I8In3PbTl3 (space group R-3m, rhombohedral) by r2SCAN+rVV10 → mean atomic volume 43.6 Å³/atom
Ca5Pt2Sn (space group I4/mcm, tetragonal) by r2SCAN meta-GGA → mean atomic volume 27.6 Å³/atom
Ba2Pd4GaSn (space group P-3m1) by r2SCAN meta-GGA → mean atomic volume 25.0 Å³/atom
YIrAl4 (space group Pmma) by r2SCAN meta-GGA → mean atomic volume 18.1 Å³/atom
Y4Bi2TeSe (space group P2/m) by r2SCAN+rVV10 → mean atomic volume 28.7 Å³/atom
InPt4Sr (space group F-43m, cubic) by r2SCAN meta-GGA → mean atomic volume 18.9 Å³/atom
F3Li2MnO (space group P41, tetragonal) by r2SCAN+U → mean atomic volume 10.2 Å³/atom
Ca5PoSe4 (space group I4/m, tetragonal) by r2SCAN+rVV10 → mean atomic volume 27.5 Å³/atom
AcMnO2S (space group Cmcm, orthorhombic) by r2SCAN meta-GGA → mean atomic volume 18.4 Å³/atom
Zr4Ni3As8 (space group P-4m2) by r2SCAN meta-GGA → mean atomic volume 17.1 Å³/atom
AcScWO6 (space group P-31c) by r2SCAN meta-GGA → mean atomic volume 14.5 Å³/atom
HgI3 (space group C2, monoclinic) by r2SCAN+rVV10 → mean atomic volume 40.4 Å³/atom
Fe4MgY (space group F-43m, cubic) by r2SCAN meta-GGA → mean atomic volume 15.7 Å³/atom
BiZn2Zr5 (space group I4/mcm, tetragonal) by r2SCAN meta-GGA → mean atomic volume 21.5 Å³/atom
RbRh3S5 (space group C2/m, monoclinic) by r2SCAN meta-GGA → mean atomic volume 19.4 Å³/atom
C26H38N6S2 (space group P-1, triclinic) by r2SCAN+rVV10 → mean atomic volume 8.7 Å³/atom
C4H7LiO2 (space group P21/c, monoclinic) by r2SCAN+rVV10 → mean atomic volume 8.7 Å³/atom; vs experimental value: volume 9.52 Å³/atom (298 K, diffraction)
Rb3Pm2DyTe6 (space group C2/m) by r2SCAN+rVV10 → mean atomic volume 37.8 Å³/atom
Am3O7U (space group Cmcm, orthorhombic) by r2SCAN+U → mean atomic volume 15.1 Å³/atom
CdAl2B28 (space group P1) by r2SCAN meta-GGA → mean atomic volume 7.9 Å³/atom
Mn3Ni (space group P63/mmc, hexagonal) by r2SCAN meta-GGA → mean atomic volume 13.0 Å³/atom
Al2Br8Rh (space group C2/m, monoclinic) by r2SCAN+rVV10 → mean atomic volume 29.9 Å³/atom
CaCuBN (space group P4/nmm) by r2SCAN meta-GGA → mean atomic volume 12.2 Å³/atom
HfVW (space group Imma, orthorhombic) by r2SCAN meta-GGA → mean atomic volume 17.1 Å³/atom